GGA-PBEsol run on H8PNF2 (space group F-43m) finished: one-third of the trace of the high-frequency dielectric tensor = 2.951, long-wavelength refractive index n_∞ averaged over polarisation directions = 1.718, Δn (n_e − n_o) = 0.000
PET-MAD-S 1.6 (machine-learned potential) run on LuInC3N6 (space group R3) finished: shear modulus (VRH average) = 23.74 GPa, Hill Young's modulus E_H = 60.80 GPa, highest zone-center phonon frequency of the computed cell = 2030 cm-1, ΔH_mix relative to Lu2C3N6 (R32) and In2C3N6 (R32) = -9.406 meV per atom, Hill-averaged Poisson ratio = 0.281, longitudinal wave velocity of the polycrystalline aggregate = 4.258 km s⁻¹
r2SCAN meta-GGA run on CsKBrI (space group R3m), -1% uniaxial strain along [0001] finished: unit-cell parameter a = 5.075 Å, length of lattice vector c = 24.99 Å, ρ = 3.385 g/cm^3, mean distance to the closest neighbouring atom = 3.496 Å, shortest center-to-vertex distance in the Br coordination polyhedron = 3.403 Å, longest Br bond length in the first coordination shell = 3.636 Å
DFT-LDA run on AgAu3In8 (space group Pm-3m) finished: N(E) within ~0.4 eV of E_F = 0.316 states/eV per atom, ΔH_mix relative to AuIn2 (Fm-3m) and AgIn2 (Fm-3m) = 0.322 meV per atom
PET-OMat-S (machine-learned potential) run on MoCo2 (space group Immm), +2% biaxial strain in the (001) plane (remark: without LO-TO splitting) finished: highest Γ-point phonon frequency = 221 cm-1
optB86b-vdW run on HfV2B6 (space group P6/mmm) finished: V/N = 8.6 A^3/atom
PET-OMat-S (machine-learned potential) run on chalcopyrite-type zinc silicon diphosphide, -0.8% uniaxial strain along [100] finished: V/N = 19.2 A^3/atom
GGA-PBEsol run on carbon (space group Fd-3m), -1.2% biaxial strain in the (110) plane finished: V/N = 5.5 A^3/atom [expt.: unstrained C (Fd-3m): volume 5.67 Å³/atom (323 K, diffraction)]
RS-DDH run on Be2SnGeAs4 (space group I-4), +2% biaxial strain in the (001) plane, other dimensions held finished: calculated min. direct gap = 1.449 eV
SCAN run on KBaAs (space group F-43m) finished: calculated E_gap = 1.28 eV
vdW-DF run on ScTiAuGa (space group P4mm) finished: N(E) within ~0.2 eV of E_F = 1.013 states/eV per atom, ⟨v_F⟩ = 2.597 10⁵ m/s
DFT-LDA run on Al2PAs (space group P-4m2), +2.4% uniaxial strain along [001] finished: calculated E_gap = 1.01 eV
GGA-PBEsol run on LaY2In (space group Pmm2) (remark: without LO-TO splitting) finished: highest Γ-point phonon frequency = 145 cm-1
GW (G₀W₀@r²SCAN) run on Zn2Cd2Se3Te (space group Pm) finished: calculated min. direct gap = 1.250 eV
GGA-PBEsol run on Rb2Na2HgP2 (space group R-3m) finished: CBM effective mass = 0.28 mₑ
GGA-PBEsol run on IrPtCuAl (space group Pmmm) finished: ΔE_f = -0.51 eV per atom
GGA-PBEsol run on K2FeGeTe4 (space group I-42m), -1% uniaxial strain along [001] finished: lowest ω_opt(Γ) (< 0 if imaginary) = 42.39 cm-1
r2SCAN meta-GGA run on La2PbSnO6 (space group R-3) finished: CBM effective mass = 0.94 mₑ
r²SCAN-L run on dilithium peroxide (space group P42/mnm) finished: V/N = 9.5 A^3/atom [expt.: LiO (P63/mmc): volume 8.47 Å³/atom (diffraction)]
GGA-PBEsol run on CaBePH (space group P3m1) finished: incompressibility = 75 GPa
r2SCAN meta-GGA run on CoAuIn3 (space group P3m1), at 6 GPa finished: intrinsic resistivity at 300 K = 9.0 μΩ·cm
WC run on ZrNi2Si2 (space group I4/mmm) finished: lowest ω_opt(Γ) (< 0 if imaginary) = 167.8 cm-1
rev-vdW-DF2 run on Ba2Sr2AsSe2I (space group P2/m) finished: V/N = 36.5 A^3/atom
r²SCAN+rVV10 run on Mg3NiO4 (space group Pm-3m), +3% uniaxial strain along [110], other dimensions held finished: maximum spin magnetic moment on a single atom = 1.579 Bohr magnetons, E_strained − E_unstrained = 8.707 meV per atom, applied uniaxial stress (σ > 0 for tension) = 9.888 GPa